{"formula": "ScCdInO4", "sg": "R3m", "case": "+1.6% (0001) biaxial strain", "xc": "GGA-PBEsol", "length of lattice vector a [Å]": 3.510, "unit cell dimension c [Å]": 27.48, "mass per unit volume [g/cm^3]": 5.711, "mean distance to the closest neighbouring atom [Å]": 2.120, "distance from indium to the closest atom in its first coordination shell [Å]": 2.246, "longest center-to-vertex distance in the In coordination polyhedron [Å]": 2.260}
{"formula": "W2MoO9", "sg": "Cmmm", "case": "+0.75% shear deformation between [100] and [010]", "xc": "PW91", "elastic strain energy [meV per atom]": 0.682, "tangential stress [GPa]": 2.069}
{"formula": "ordered Ge0.125Si0.875", "sg": "R3m", "case": "-2.25% (0001) biaxial strain", "xc": "GGA-PBEsol", "volume per atom [Å³ per atom]": 19.7}
{"formula": "LuGe2TaO6", "sg": "P4/mmm", "xc": "SevenNet-l3i5 (machine-learned potential)", "volume per atom [Å³ per atom]": 13.7}
{"formula": "ScBi2SbTe6", "sg": "R3m", "xc": "PBE+D3(BJ)", "calculated band gap [eV]": 0.45}
{"formula": "W2MoS4Se2", "sg": "P3m1", "case": "-1% uniaxial deformation along [0001]", "xc": "PBE+D3(BJ)", "volume per atom [Å³ per atom]": 18.0}
{"formula": "ordered Si0.5Sn0.5", "sg": "F-43m", "xc": "r²SCAN", "volume per atom [Å³ per atom]": 27.2}
{"formula": "HfSn3Se8", "sg": "Pm-3m", "case": "external pressure of 2 GPa", "xc": "PET-MAD-S 1.6 (machine-learned potential)", "volume per atom [Å³ per atom]": 24.5}
{"formula": "Co8CN", "sg": "Fm-3m", "xc": "MACE-MPA-0 (machine-learned potential)", "bulk modulus B [GPa]": 200}
{"formula": "BaCoOSe", "sg": "Cmcm", "case": "+2.4% (001) biaxial strain", "xc": "GGA-PBEsol", "longest center-to-vertex distance in the Se coordination polyhedron [Å]": 2.443, "strain perpendicular to the (001) plane [%]": -0.632}
{"formula": "Ge2SbGaTe5", "sg": "P3m1", "case": "+0.8% biaxial strain in the (0001) plane", "xc": "LDA", "volume per atom [Å³ per atom]": 26.5}
{"formula": "ordered Ga0.5Al0.5P", "sg": "P3m1", "case": "P3m1 ordering, 25% unlike pairs", "xc": "r²SCAN", "energy measured from that of the P3m1 ordering with an unlike-pair fraction of 38% [meV per atom]": -0.515}
{"formula": "lead(II) oxide (PbO)", "sg": "Pmn2_1", "xc": "HSEsol", "calculated band gap [eV]": 2.45, "measured": "PbO (phase not stated): band gap 2.8 eV"}
{"formula": "HInO2", "sg": "Pmn2_1", "xc": "GGA-PBE", "effective mass of electrons [m_e]": 0.23}
{"formula": "wurtzite magnesium telluride", "case": "-0.75% (0001) biaxial strain", "xc": "rSCAN", "direction-averaged hole mass mh (harmonic mean) [m_e]": 0.503}
{"formula": "ordered PbHf0.5Ti0.5O3", "sg": "Fm-3m", "xc": "GGA-PBEsol", "elastic modulus C44 [GPa]": 44.18}
{"formula": "ordered Sn0.25Ge0.75Se", "case": "two-dimensional structure, biaxial strain ε∥ = +0.8%", "xc": "rSCAN", "remark": "doubtful: it relaxed to a cell whose proportions differ from the given one's by over 8%", "ionization energy [eV]": 5.02}
{"formula": "Ba3ZrSn2O9", "sg": "P-3m1", "xc": "MACE-MPA-0 (machine-learned potential)", "remark": "without LO-TO splitting", "highest optical phonon frequency at Γ [cm⁻¹]": 711}
{"formula": "Au3Cu", "sg": "Pm-3m", "xc": "EAM (force field)", "remark": "without LO-TO splitting", "highest optical phonon frequency at Γ [cm⁻¹]": 155}
{"formula": "alpha-ThSi2-type lanthanum disilicide", "case": "+2.25% shear deformation between [110] and [001]", "xc": "GGA-PBE", "electronic density of states near the Fermi level (within about 0.2 eV) [states/eV per atom]": 0.501, "elastic strain energy [meV per atom]": 1.471, "tangential stress [GPa]": 0.944}
{"formula": "In6PAs4Sb", "sg": "P3m1", "xc": "GGA-PBE", "calculated band gap [eV]": 0.00}
{"formula": "barium iodide (BaI2)", "sg": "P-3m1", "xc": "PBE+D3", "remark": "doubtful: it includes the strain energy of another functional's geometry", "total-energy difference E − E_Pnma [meV per atom]": 58.25}
{"formula": "SnPtS2Se2", "sg": "Pm", "xc": "PBE+D3(BJ)", "remark": "doubtful", "average high-frequency dielectric constant": 16.74, "isotropically averaged refractive index n(λ → ∞)": 4.092}
{"formula": "silicon (Si)", "sg": "Ia-3", "case": "external pressure of 1.5 GPa", "xc": "WC", "volume per atom [Å³ per atom]": 17.8, "measured": "Si (Ia-3) at ambient pressure: volume 18.26 Å³/atom (diffraction)"}
{"formula": "La2O2Te", "sg": "I4/mmm", "case": "-1% biaxial strain in the (001) plane", "xc": "HSE", "calculated band gap [eV]": 2.89}
{"formula": "hessite (silver telluride)", "case": "-1.5% (001) biaxial strain", "xc": "GGA-PBEsol", "volume per atom [Å³ per atom]": 21.6, "measured": "unstrained Ag2Te (P21/c): volume 22.58 Å³/atom (295 K, diffraction)"}
{"formula": "GaNbC2", "sg": "P6_3mc", "case": "+3% (11-20) biaxial strain", "xc": "GGA-PBEsol", "length of lattice vector a [Å]": 3.511, "unit cell dimension c [Å]": 10.59, "mass per unit volume [g/cm^3]": 5.641, "mean distance to the closest neighbouring atom [Å]": 2.032, "distance from gallium to the closest atom in its first coordination shell [Å]": 2.075, "longest center-to-vertex distance in the Ga coordination polyhedron [Å]": 2.160}
{"formula": "ordered Ge1.5Si1.5N4", "sg": "R-3m", "xc": "GGA-PBEsol", "static dielectric constant": 13.3}
{"formula": "Li2N2S3O3", "sg": "C2", "case": "+2% uniaxial strain along [100]", "xc": "PBE+D3", "remark": "doubtful", "direction-averaged hole mass mh (harmonic mean) [m_e]": 1.994}
{"formula": "zinc-blende gallium arsenide", "case": "-2% (110) biaxial strain", "xc": "GGA-PBEsol", "mass per unit volume [g/cm^3]": 5.449, "mean distance to the closest neighbouring atom [Å]": 2.418, "distance from gallium to the closest atom in its first coordination shell [Å]": 2.418, "longest center-to-vertex distance in the Ga coordination polyhedron [Å]": 2.440, "strain perpendicular to the (110) plane [%]": 1.218, "measured": "unstrained GaAs (cubic, F-43m): density 5.32 g/cm³ (298 K)"}
{"formula": "lead titanate (PbTiO3)", "sg": "Pm-3m", "case": "cell parameters taken from PbZrO3", "xc": "LDA", "calculated band gap [eV]": 1.49}
{"formula": "ordered Sn0.25Si0.75O2", "sg": "P2/m", "xc": "revPBE", "direction-averaged hole mass mh (harmonic mean) [m_e]": 1.481}